Formula; Symmetry; Case; experimental value; Theory; Remark; Result
C1b MnNiSb; -; -; a = 5.909 Å (C1_b half-Heusler, 298 K), density = 7530 kg/m³ (C1_b half-Heusler); DFT (PBE); -; "lattice constant a 5.909 Å; D_calc 7.578 g/cm^3; nearest-neighbor distance averaged over all atoms 2.559 Å"
monoclinic SnMgC₂N₄; C2/m; -; -; HSE06@PBE; -; computed lowest direct band-gap energy E_dir 1.708 eV
cubic AlMoWNi; F4̄3m; -; -; DFT-LDA; -; "electronic density of states near the Fermi level (within about 0.2 eV) 0.838 states/eV per atom; avg. Fermi velocity vF 3.105 10⁵ m/s"
cubic TaAgO₃; Pm3̄m; (001)-plane biaxial strain: -3%; -; DFT (PBEsol); -; average electron effective mass 0.32 m_0
trigonal VZrHfN₃; P3̄m1; -; -; revPBE; -; net magnetic moment μ 0.14 μ_B/atom
Nb2AlC MAX phase; P63/mmc; -2% biaxial strain in the (11-20) plane; unstrained Nb2AlC (MAX phase, P63/mmc): band gap = 0 eV (a metal, no gap); DFT (PBEsol); -; computed bandgap energy 0.00 eV
rhombohedral NiMgO₂; R3̄m; -; -; MACE-MPA-0 (machine-learned potential); without LO-TO splitting; highest Γ-point phonon frequency 528 1/cm
orthorhombic Sn₂NiPd; Pmc2₁; ε_[010] = +3%, uniaxial; -; PET-OMat-S (machine-learned potential); -; "energy relative to the unstrained structure 1.967 meV/atom; σ (uniaxial, tension positive) 0.926 GPa"
SnHfS₂Se₂; -; free-standing 2D crystal; -; HSE06 hybrid DFT; doubtful: so small a gap may close between the k-points; computed bandgap energy 0.06 eV
wurtzite SiC; -; initial structure: wurtzite; volume = 10.34 Å³/atom (diffraction); r2SCAN meta-GGA; -; volume per atom 10.3 A^3/atom
Al₂MgH₈; -; free-standing 2D crystal, ε_biax = +1.5% in plane; -; DFT (PBEsol); -; valence band maximum below the vacuum level 7.70 eV
1T-SnSe₂; P3̄m1; -; volume = 25.74 Å³/atom (diffraction); PBE+D3(BJ); -; volume per atom 25.6 A^3/atom
orthorhombic Al₄Ni₂CoCu; Pmmm; ε_[010] = -2%, uniaxial; -; DFT (PBEsol); -; "lattice constant a 2.882 Å; b-axis length 5.629 Å; unit cell dimension c 5.836 Å; D_calc 6.100 g/cm^3; nearest-neighbor distance averaged over all atoms 2.471 Å; minimum first-shell distance around Cu 2.520 Å"
monoclinic NiRuGe₂; P2₁; (010)-plane biaxial strain: -2.4%; -; DFT (PBEsol); doubtful; electronic density of states near the Fermi level (within about 0.2 eV) 0.170 states/eV per atom
trigonal Zn₂SrSb₂; P3̄m1; ε_[112̄0] = +1.5%, uniaxial; -; r2SCAN meta-GGA; -; mean transverse normal strain -0.350 %
orthorhombic TaPb₂ScO₆; Amm2; -; -; DFT (PBE); doubtful; average electron effective mass 0.36 m_0
hcp Ti; -; -; volume = 17.66 Å³/atom (diffraction); MACE-MPA-0 (machine-learned potential); -; volume per atom 17.3 A^3/atom
tetragonal CoNa₅SO₂; P4/mmm; -; -; PBE0; -; maximum local spin moment 1.942 μ_B
tetragonal WHfO₄; P4/mmm; ε_[001] = -1.5%, uniaxial; -; WC; -; electronic density of states near the Fermi level (within about 0.2 eV) 0.608 states/eV per atom
Fe2PCl; -; sheet, +0.5% uniaxial strain along a shortest lattice vector; -; DFT (PBE); -; "electronic density of states near the Fermi level (within about 0.2 eV) 0.566 states/eV per atom; electron spin polarization in an energy window around EF -4.36 %; maximum local spin moment 2.563 μ_B; energy relative to the unstrained structure 0.009 meV/atom; uniaxial stress (tension positive) -0.024 N/m"
h-Al₂Ti; -; ε_[001] = +0.75%, uniaxial; unstrained Al2Ti (Cmmm): volume = 16.09 Å³/atom (diffraction); PET-OMat-S (machine-learned potential); -; volume per atom 16.0 A^3/atom
InGaN2; Cm; -1.5% uniaxial strain along [001]; -; PET-MAD-S 1.6 (machine-learned potential); -; volume per atom 13.3 A^3/atom
monoclinic InPtRuSb; Cm; -; -; SevenNet-l3i5 (machine-learned potential); -; formation energy -0.24 eV/atom
cubic Ta₂Co; Fm3̄m; -; -; DFT (PBEsol); -; lowest zone-centre optic mode frequency (negative when imaginary) 158.3 1/cm
orthorhombic CdCaPCl; Pmm2; -; -; PET-OMat-S (machine-learned potential); -; "G_VRH 22.34 GPa; modulus of elasticity (Hill average) 56.32 GPa; isotropic Poisson ratio (VRH) 0.261; polycrystalline longitudinal sound velocity 4.295 km/s; aggregate shear-wave velocity VS 2.444 km/s; ΘD (elastic) 279.2 K"
tetragonal SnZrS₄; I4̄; -; -; DFT (PBEsol); doubtful; hole effective mass mh* harmonically averaged over directions 1.016 m_0
Sc2AsPO8; I-4m2; +1% uniaxial strain along [100]; -; DFT (PBE); -; "hole effective mass mh* harmonically averaged over directions 3.130 m_0; energy relative to the unstrained structure 0.601 meV/atom; σ (uniaxial, tension positive) 1.860 GPa"
trigonal Al₂YScO₆; P3̄m1; -; -; SevenNet-0 (machine-learned potential); -; lowest zone-centre optic mode frequency (negative when imaginary) 120.0 1/cm
rhombohedral ordered Cd₀.₅Zn₀.₅Te; R3m; +2.4% shear deformation between [11̄00] and [0001]; -; HSE06@PBE; -; computed bandgap energy 1.51 eV
tetragonal Pt₂NBr; P4̄m2; -; -; r2SCAN meta-GGA; -; formation energy 0.40 eV/atom
monoclinic ordered Zn₀.₅Cd₀.₅Cu₂SiSe₄; Pm; -; -; PET-OMat-S+D3(BJ) (machine-learned potential); without LO-TO splitting; highest Γ-point phonon frequency 417 1/cm
trigonal CrMo₂Zr₃N₆; P3m1; -; -; SevenNet-0 (machine-learned potential); "not the ground state; without LO-TO splitting"; highest Γ-point phonon frequency 633 1/cm